CsNaGe2Cl6 (space group Fm-3m)
functional: r2SCAN+rVV10
mean atomic volume: 28 Å³ per atom

BiBa3Br3 (space group Pm-3m, cubic)
functional: r2SCAN+rVV10
mean atomic volume: 45 Å³ per atom

Ag3F8 (space group P-1, triclinic)
functional: r2SCANh
mean atomic volume: 14 Å³ per atom
experiment: Ag3F8 (P21/c): volume 13.71 Å³/atom (diffraction)

Li3Ni2GaGe2 (space group R3m)
functional: r2SCAN meta-GGA
mean atomic volume: 12 Å³ per atom

Pd2Ir3PaTh2 (space group Cmcm, orthorhombic)
functional: r2SCAN meta-GGA
mean atomic volume: 21 Å³ per atom

VKN2 (space group I-42d, tetragonal)
functional: DFT (PBE)
mean atomic volume: 16 Å³ per atom

OsInBa2O6 (space group Fm-3m, cubic)
functional: r2SCAN meta-GGA
mean atomic volume: 14 Å³ per atom

GaYF6 (space group Fm-3m, cubic)
functional: r2SCAN0
mean atomic volume: 16 Å³ per atom

BaCaP2Se6 (space group P21)
functional: r2SCAN+rVV10
mean atomic volume: 27 Å³ per atom

Pd2Mn3O8 (space group C2/m, monoclinic)
functional: DFT (PBE)
mean atomic volume: 11 Å³ per atom

CuBeN (space group I4/mmm)
functional: HSE06 hybrid DFT
mean atomic volume: 10 Å³ per atom

sodium cobalt pyrophosphate (Na2CoP2O7) (space group P-1, triclinic)
functional: r2SCAN meta-GGA
mean atomic volume: 11 Å³ per atom

L21 SnZrNi2
functional: r2SCAN+rVV10
mean atomic volume: 15 Å³ per atom
experiment: volume 15.45 Å³/atom (diffraction)

Na2Si5B50O18 (space group P1, triclinic)
functional: r2SCAN+rVV10
mean atomic volume: 9 Å³ per atom

BaRh2GeSb (space group I4mm)
functional: r2SCAN meta-GGA
mean atomic volume: 23 Å³ per atom

TiNiSi-type CoMnSi
functional: r2SCAN meta-GGA
mean atomic volume: 12 Å³ per atom
experiment: volume 12.27 Å³/atom (diffraction)

Mg4K3Se4Br3 (space group Cmc2_1, orthorhombic)
functional: r2SCANh
mean atomic volume: 31 Å³ per atom

PtMnLa (space group Pnma, orthorhombic)
functional: r2SCAN meta-GGA
mean atomic volume: 22 Å³ per atom

TiLuO3 (space group R32, rhombohedral)
functional: r2SCAN meta-GGA
mean atomic volume: 12 Å³ per atom

VAg2F6 (space group P-1, triclinic)
functional: r2SCAN+U
mean atomic volume: 14 Å³ per atom

GaFeK2O4 (space group I-4, tetragonal)
functional: r2SCAN+rVV10
mean atomic volume: 15 Å³ per atom

UPdBa2O6 (space group I4/m, tetragonal)
functional: r2SCAN+rVV10
mean atomic volume: 15 Å³ per atom

TlK4I5 (space group C2/m, monoclinic)
functional: DFT (PBE)
mean atomic volume: 46 Å³ per atom

PbPdNa2 (space group F-43m, cubic)
functional: DFT (PBE)
mean atomic volume: 22 Å³ per atom